At the r2SCAN level, K3AuTe in Pnma shows a volume of 45.9 Å³ per atom.
According to r2SCAN+rVV10, Cu2CdSiSe3S in Pmn21 has a volume of 21.3 Å³ per atom.
According to r2SCAN+rVV10, SnICl in Pnma has a volume of 31.7 Å³ per atom.
At the r2SCAN level, Cu7PdSb8F48 in C2/m shows a volume of 15.9 Å³ per atom.
According to r2SCAN, Sc2Ti3Ge4 in Pnma has a volume of 17.3 Å³ per atom.
According to r2SCAN, Ba8AgZn7(CO3)8F16 in P-6 has a volume of 12.6 Å³ per atom.
At the r2SCANh level, SrHg12Cd11O24 in C2/m shows a volume of 16.3 Å³ per atom.
At the r2SCAN level, YPu3O8 in R-3m shows a volume of 12.9 Å³ per atom.
At the r2SCAN level, Ag2SiS3 in Cmc21 shows a volume of 21.3 Å³ per atom.
At the r2SCAN+rVV10 level, Ba3(PSe4)(PO4) in P-1 shows a volume of 22.5 Å³ per atom.
According to r2SCAN+U, Sr7Cu8SnO16 in Cm has a volume of 13.2 Å³ per atom.
At the r2SCAN level, TiTa2C2 in C2/c shows a volume of 12.7 Å³ per atom.
At the r2SCAN level, Hf4MnN2 in Cmcm shows a volume of 14.7 Å³ per atom.
At the r2SCAN+rVV10 level, Y3ThBi4 in Cmmm shows a volume of 31.9 Å³ per atom.
According to r2SCAN+rVV10, BaZnOS in Cmcm has a volume of 19.2 Å³ per atom. As measured, BaZnOS (Cmcm) has a volume of 19.47 Å³/atom (240 K, diffraction).
At the r2SCAN level, MgP2 in C2/c shows a volume of 22.2 Å³ per atom.
According to r2SCAN, ErBiO3 in Ibca has a volume of 15.7 Å³ per atom.
At the r2SCAN+U level, barium nickel tantalate in P-3m1 shows a volume of 13.6 Å³ per atom. In experiments on it, the volume is 13.53 Å³/atom (diffraction).
At the HSE06 level, YAg16In7B8S32 in I-4 shows a volume of 20.4 Å³ per atom.
According to r2SCAN+U, Ca3Co16MnO32 in P1 has a volume of 11.3 Å³ per atom.
According to r2SCAN+rVV10, KAg3Te2 in P-1 has a volume of 27.1 Å³ per atom. As measured, KAg3Te2 (C2/m) has a volume of 27.66 Å³/atom (diffraction).
According to r2SCAN0, Ba9Ca17SnO27 in P3m1 has a volume of 16.0 Å³ per atom.
According to HSEsol, Mg8Sn8Sb15O in C2 has a volume of 32.0 Å³ per atom.
At the r2SCAN level, dibismuth tetroxide in C2/c (no spin) shows a volume of 14.3 Å³ per atom. Experiment gives BiO2 (C2/c) a volume of 13.98 Å³/atom (diffraction).